[HSE06] Cs2Na2HfSe4 in C222: volume = 38.4 Å³ per atom
[MACE-MPA-0+D3(BJ) (machine-learned potential)] triclinic C₈H₇BrO₂ in P1̄, no. 2 (remark: doubtful: it relaxed to a cell whose proportions differ from the given one's by over 8%): volume = 11.2 Å³ per atom; vs observed: volume 10.70 Å³/atom (173 K, diffraction)
[PBEsol] AgBiSiSe4 in C2, C2 order: volume = 26.5 Å³ per atom
[PBEsol] orthorhombic Cu₄HgZn₃Zr₈ in Immm, no. 71: volume = 17.6 Å³ per atom